First-principles data

[HSE06@PBE] Ag2TaNbO6 (space group R-3, rhombohedral): calculated lowest direct band-gap energy E_dir = 3.651 eV
[PW91] ordered AuGa0.5Al1.5 (space group Pmmm, orthorhombic), under 6 GPa: calculated bandgap = 0.00 eV
[DFT-PBEsol] bct Sn (space group I4/mmm, tetragonal): cell volume per atom = 26.1 Å³ per atom; vs observed: volume = 29.51 Å³/atom (diffraction)
[HSE06@PBE] CsKGe2Br6 (space group Pm, monoclinic): calculated bandgap = 3.91 eV